Calculated properties

DFT (PBE) run on Al₃P₂N (Cmc2₁, no. 36) finished: hole mass (harmonic mean over directions) = 0.594 m_e, energy of mixing from AlN and AlP in the P63mc structure = 105.4 meV/atom
DFT (PBE) run on SrCa₂NSb (P4/mmm, no. 123) (remark: doubtful: the gap is so narrow that the bands may be inverted) finished: hole mass (harmonic mean over directions) = 0.137 m_e
rSCAN run on CaAl₂Se₄ (I-4, no. 82) (remark: doubtful) finished: hole mass (harmonic mean over directions) = 1.498 m_e
DFT-LDA run on cesium hexachloroselenate (Cs₂SeCl₆) (Fm-3m, no. 225) finished: hole mass (harmonic mean over directions) = 2.259 m_e
rev-vdW-DF2 run on ordered CdS₀.₅Te₀.₅ (P-4m2, no. 115) finished: hole mass (harmonic mean over directions) = 0.132 m_e
DFT (PBEsol) run on rocksalt calcium sulfide finished: hole mass (harmonic mean over directions) = 0.479 m_e
r2SCAN meta-GGA run on rocksalt zinc oxide, 3 GPa finished: hole mass (harmonic mean over directions) = 0.777 m_e [measured: ZnO (wurtzite, P63mc) at ambient pressure: hole mass 0.59 m_e]
LAK run on BeHgS₂ (R3m, no. 160), uniaxially strained by +2.4% along [0001] finished: hole mass (harmonic mean over directions) = 0.433 m_e, energy relative to the unstrained cell = 5.029 meV/atom, uniaxial stress, positive in tension = 3.359 GPa
DFT (PBEsol) run on wurtzite zinc telluride, 1.5 GPa finished: hole mass (harmonic mean over directions) = 0.234 m_e [measured: ZnTe (phase not stated) at ambient pressure: hole mass 0.6 m_e (directional geometric average mass)]
DFT (PBEsol) run on geikielite (magnesium titanate) (R-3, no. 148) (remark: doubtful) finished: hole mass (harmonic mean over directions) = 2.228 m_e
PBE+D3(BJ)+SOC run on cadmium telluride (CdTe), (001) in-plane biaxial strain of +1.2% finished: hole mass (harmonic mean over directions) = 0.088 m_e [measured: unstrained CdTe (F-43m): hole mass 0.72 mₑ (of the heavy hole)]
DFT-LDA run on Lu₂InN₃ (P-3m1, no. 164) finished: hole mass (harmonic mean over directions) = 0.394 m_e